Calculated properties

Task: estimate the PBE result for trigonal LuF3 (P-3m1, #164) (+2.4% (0001) biaxial strain) (remark: without LO-TO splitting).
Answer: highest phonon wavenumber at q = 0 (without LO–TO splitting) 424 cm-1
As measured, unstrained LuF3 (Pnma) has a highest zone-centre phonon of 528 cm⁻¹ (295 K, polarized Raman).

Task: estimate the MACE-MPA-0 (machine-learned potential) result for SnGe (P63mc) (-1.2% uniaxial strain along [0001]).
Answer: lowest ω_opt(Γ) (< 0 if imaginary) 49.16 cm-1